First-principles data

| Formula | Space group | System | Theory | Remark | Result | observed |
|---|---|---|---|---|---|---|
| Bi₄Te₂Se | R3̄m | neutral Bi-on-Te antisite (BiTe), 28-site supercell, all Δμ = 0 relative to the elemental phases | PBE+D3(BJ) | - | defect formation energy 0.64 eV | - |
| vacancy-ordered double perovskite K₂PtBr₆ | - | S substitutional on Br (SBr), on 1 of 24 sublattice sites | revTPSS | - | computed largest spacing between adjacent energy levels near the Fermi level 0.360 eV; computed E_gap (HOMO-LUMO) 0.000 eV | - |
| In2GaNSb2 | I-4m2 | (100) surface, 4.1 Å film | PBE+D3 | doubtful | N(E) within ~0.2 eV of EF 0.112 states/eV per atom | - |
| Fe₄Ni | - | (100) film, t_film ≈ 12 Å, surface ∥ parent {211}_cubic, outermost Fe → Ru | DFT (PBEsol) | - | mean distance to the closest neighbouring atom 2.404 Å; thickness between the outermost atoms 10.48 Å; shortest interatomic distance between a substituted site and the remainder of the film 2.421 Å | - |
| TaPO5 | P4/nmm | (100) surface, 6.5 Å film | vdW-DF-cx | - | electron affinity (EA) 5.03 eV | - |
| Ba2Sr2MoRuO8 | Amm2 | neutral Ba-on-Sr antisite (site 2 of 2), 28-atom cell, from the pure elements | DFT (r2SCAN) | doubtful: it includes the strain energy of another functional's geometry | defect formation energy 0.12 eV | - |
| InP | - | - | CHGNet 0.3.0 (machine-learned potential) | - | volume 26.4 Å³ per atom | volume 25.03 Å³/atom (diffraction) |
| Cd₅S₄Se | R3m | (112̄0) slab, 4.2 Å thin film | DFT (PBE) | - | mean distance to the closest neighbouring atom 2.496 Å; slab thickness between the outermost nuclei 2.817 Å; closest atom–atom distance 2.481 Å | - |
| Y₂Sc₃N₅ | C2/m | O substitutional on N (ON) (next to 3 Sc and 3 Y), on 1 of 15 sublattice sites | DFT (PBEsol) | - | unit cell dimension a 10.84 Å; lattice parameter b 3.277 Å; c lattice constant 8.032 Å; ⟨dNN⟩ (dopant site, 6-fold coordination) 2.358 Å; atomic volume change ΔΩ/Ω0 -0.519 % | - |
| TiTa3C4 | Pmmm | - | DFT (PBE) | - | unit cell dimension a 3.143 Å; lattice parameter b 4.443 Å; c lattice constant 6.284 Å | - |
| GaS | - | In substitutional on Ga (InGa) in a sheet, on 1 of 18 sublattice sites | DFT (PBE) | - | unit cell dimension a 3.660 Å; thickness between the outermost atoms 4.814 Å; ⟨dNN⟩ (dopant site, 4-fold coordination) 2.547 Å; per-atom area change ΔA/A0 0.767 % | - |
| PdS₂ | - | sheet | vdW-DF2 | - | computed largest spacing between adjacent energy levels near the Fermi level 1.181 eV; computed E_gap (HOMO-LUMO) 1.181 eV | - |
| wolframite InNbO₄ | - | (0 0 1) slab, 10.3 Å thin film | HSE03 | - | electron affinity (EA) 3.77 eV | - |
| AlWMo | I4mm | - | PET-OMat-S (machine-learned potential) | - | ΔEf -0.08 eV/atom | - |
| W₅Mo₂ | C2/m | - | PET-OMat-S (machine-learned potential) | - | Voigt–Reuss–Hill shear modulus 136.1 GPa; Young's modulus E in the Hill approximation 351.5 GPa | - |
| PtPdSi | C2/m | Zn substitutional on Pd (ZnPd), on 1 of 8 sublattice sites | DFT (PBEsol) | - | N(E) within ~0.4 eV of EF 0.444 states/eV per atom | - |